According to HSEsol, cubic Ta2WNb [F-43m] (with the lattice vectors of Ta2WMo) has a theoretical energy gap of 0.00 eV.
According to PET-OMAD-S (machine-learned potential), rhombohedral ScIn2AlN4 [R-3m] (under 4 GPa) (remark: without LO-TO splitting) has a highest optical phonon frequency at Γ of 655 cm⁻¹.
At the DFT (PBEsol) level, Mg2Zn3S4Se [Imm2] shows a lowest optical-branch frequency at the BZ center (negative for an imaginary mode) of 49.62 cm⁻¹, a mean electronic dielectric constant ε_∞ of 5.438, a κ_l,avg (300 K) of 10.88 W/m-K, a lattice thermal conductivity (κ_xx + κ_yy + κ_zz)/3 at room temperature with one isotope per element of 11.30 W/m-K and a directionally averaged long-wavelength refractive index of 2.332.
At the DFT (PBEsol) level, Al6Si5 [R-3c] shows a lowest optical-branch frequency at the BZ center (negative for an imaginary mode) of 59.62 cm⁻¹.
According to DFT-LDA, CsSbS2 [R-3m] has an atomic volume of 27.4 Å3/atom. As measured, CsSbS2 (P21/c) has a volume of 32.64 Å³/atom (diffraction).
At the r2SCAN+D3(BJ) level, solid hydrogen peroxide (HO) (biaxially strained by +1.6% in the (110) plane) shows a lowest optical-branch frequency at the BZ center (negative for an imaginary mode) of 93.21 cm⁻¹.
At the HSE12s level, C15 CaAl2 shows a theoretical energy gap of 0.00 eV.
According to HSE06 hybrid DFT, monoclinic Rb2SnF2Cl4 [C2/m] has a heat of formation of -2.00 eV per atom.
At the DFT (PBEsol) level, YOs2Al2B [P4/mmm] shows a heat of formation of -0.49 eV per atom.
At the DFT (PBEsol) level, hexagonal Ti4Zn3 [P6/mmm] shows a D(E) averaged from about 0.2 eV below to about 0.2 eV above E_F of 1.226 states/eV per atom, an isotropic shear modulus μ (Hill approximation) of 59.78 GPa, an E_VRH of 154.5 GPa, a stiffness matrix element C11 of 211.5 GPa, a stiffness matrix element C12 of 87.67 GPa and a stiffness matrix element C13 of 79.67 GPa.
At the rev-vdW-DF2 level, CdZnHg2STe3 [Amm2] (remark: without LO-TO splitting) shows a highest optical phonon frequency at Γ of 222 cm⁻¹.
According to DFT (PBEsol), trigonal K3YNb2O8 [P-3m1] has a bulk modulus B of 42 GPa.
At the DFT (PBEsol) level, orthorhombic BaCd2O3 [Immm] (remark: doubtful) shows a mean electronic dielectric constant ε_∞ of 5.975 and a directionally averaged long-wavelength refractive index of 2.444.
According to HSE06 hybrid DFT, rhombohedral NaPt2S3 [R-3m] (remark: without LO-TO splitting) has a highest optical phonon frequency at Γ of 367 cm⁻¹.
At the r2SCAN meta-GGA level, tetragonal Mg2ScZn [P4mm] shows an ab-plane electron-phonon resistivity at room temperature of 16.36 uOhm cm, a c-axis resistivity due to electron-phonon scattering at room temperature of 19.51 uOhm cm, a λ_ep of 0.325 and a mean free path of electrons at room temperature of 7.678 nm.
According to MACE-MPA-0 (machine-learned potential), orthorhombic PbCd2Se3 [Imm2] (remark: without LO-TO splitting) has a highest optical phonon frequency at Γ of 150 cm⁻¹.